| crystal | space group | case | theory | calculated E_gap [eV] | experiment |
|---|---|---|---|---|---|
| Co4FeSi2 | R-3m | - | BLYP | 0.00 | - |
| Ba4O11Zr4 | Amm2 | - | HSE12 | 1.06 | - |
| Co4Ir4Nb3Rh | P2/m | - | HSE06 | 0.00 | - |
| Ba5Bi2OSe | P4/mmm | on the lattice of Ba5Bi2OTe | HSE06 | 1.09 | - |
| Al2Ru | Cmcm | - | optB88-vdW | 0.00 | Al2Ru (Fddd): band gap = 0.3 eV (polycrystal, 95% dense, Arrhenius fit of resistivity above 500 K) |
| zirconium monosulfide (ZrS) | P4/nmm | +2% uniaxial strain along [100], other dimensions held | vdW-DF3-opt1 | 0.00 | unstrained ZrS (NaCl type, Fm-3m): band gap = 0 eV (a metal, no gap) |
| MgS4Se4Zn7 | P3m1 | - | r2SCAN | 2.11 | - |
| B3Ga4P7 | Imm2 | - | LMBJ | 1.43 | - |